Simulation summary

| Formula | Symmetry | Case | Functional | Remark | Work function [eV] | experimental value |
|---|---|---|---|---|---|---|
| (001)-oriented Co2P surface | Pnma, #62 | 6.5 Å film | GGA-PBE | - | 4.7 | - |
| (100)-oriented Mo2Ga5 surface | P4/mbm, #127 | 4.6 Å film | GGA-PBE | - | 4.2 | - |
| (11-20)-oriented CoZnAsBr surface | R3m, #160 | 3.5 Å film | LDA | - | 4.7 | - |
| TiNiSi2 | Pmn21 | (100) surface, 5.7 Å film | r²SCAN | - | 4.5 | - |
| BiSbS3 | - | neutral Sb vacancy in a sheet, 20-atom cell | r²SCAN | doubtful | 6.1 | - |
| (10-10)-oriented PtZnSn2 surface | P-3m1, #164 | 7.6 Å film | GGA-PBEsol | - | 4.2 | - |
| (10-10)-oriented delafossite CuInO2 surface | R-3m, #166 | 4.8 Å film | GGA-PBEsol | - | 5.5 | - |
| (110)-oriented Mn2FeNi surface | P4mm, #99 | 3.5 Å film | LDA | - | 4.8 | - |
| (10-10)-oriented hexagonal ZrRuP surface | - | 5.6 Å film | GGA-PBEsol | - | 3.7 | - |
| (110)-oriented PdAsSe surface | P213, #198 | 12.9 Å film | r²SCAN | - | 5.2 | - |
| (001)-oriented Ti2NbN3 surface | I4/mmm, #139 | 19.2 Å film | GGA-PBE | - | 3.2 | - |
| (010)-oriented ZrWGe2Si2 surface | Amm2, #38 | 9.5 Å film | GGA-PBE | - | 3.9 | - |
| PdNiGe2 | Pmn21 | (100) surface, 3.5 Å film | r²SCAN | - | 5.0 | - |
| (010)-oriented CoNiB2 surface | Amm2, #38 | 5.8 Å film | LDA | - | 5.1 | - |
| ReFe3 | - | (0001)-oriented film, about 10 Å thick ({0001} on the underlying hexagonal axes), with Ir for the outermost Fe | r²SCAN | doubtful | 5.4 | - |
| Cr | Im-3m | (001) surface, 7.0 Å film | vdW-DF2 | doubtful | 3.5 | Cr (Im-3m): work function = 4.5 eV |
| Hf2CN | C2/m | (100) surface, 14.6 Å film | GGA-PBE | - | 3.2 | - |
| (110)-oriented VPtNi surface | Imm2, #44 | 4.3 Å film | GGA-PBE | - | 4.8 | - |
| LaRh2B2C | I4/mmm | (100) surface, 5.8 Å film | GGA-PBEsol | - | 4.0 | - |
| (010)-oriented CoCuSi2 surface | Pmc21, #26 | 5.6 Å film | GGA-PBEsol | - | 4.1 | - |
| InTe | - | neutral vacancy on the indium sublattice in a sheet, 36-atom cell | r²SCAN+rVV10 | - | 5.5 | - |
| PtPdGeSi | Pmn21 | (100) surface, 8.9 Å film | GGA-PBE | - | 4.6 | - |
| ScTaGe4 | F222 | (110) surface, 8.8 Å film | GGA-PBEsol | - | 4.2 | - |
| ordered InTe0.5Se0.5 | - | arsenic on the tellurium site in a sheet, 1 in 9 | GGA-PBEsol | doubtful | 5.3 | - |
| (110)-oriented MoB4 surface | Immm, #71 | 10.1 Å film | GGA-PBE | - | 5.0 | - |
| tetragonal WSi2 | I4/mmm | (100) surface, 8.1 Å film | GGA-PBE | - | 5.0 | WSi2 (I4/mmm): work function = 4.7 eV (300 K) |
| GeSb2SeTe3 | - | tin on the antimony site (site 2 of 2) in a sheet, under +1% of biaxial strain in its plane, 1 in 8 | GGA-PBEsol | doubtful | 4.8 | - |
| (001)-oriented YSc2N3 surface | Immm, #71 | 19.5 Å film | GGA-PBE | - | 3.6 | - |
| SnGe | Fmmm | (100) surface, 11.0 Å film | GGA-PBE | - | 4.2 | - |
| (110)-oriented B2 FeRh surface | - | 8.5 Å film | optB88-vdW | - | 4.8 | - |
| YGa2 | - | (11-20)-oriented film, about 13 Å thick, with Si for the outermost Ga | WC | - | 4.1 | - |
| (010)-oriented ordered W0.75Mo0.25Si2 surface | Immm, #71 | 11.8 Å film | vdW-DF-cx | - | 4.5 | - |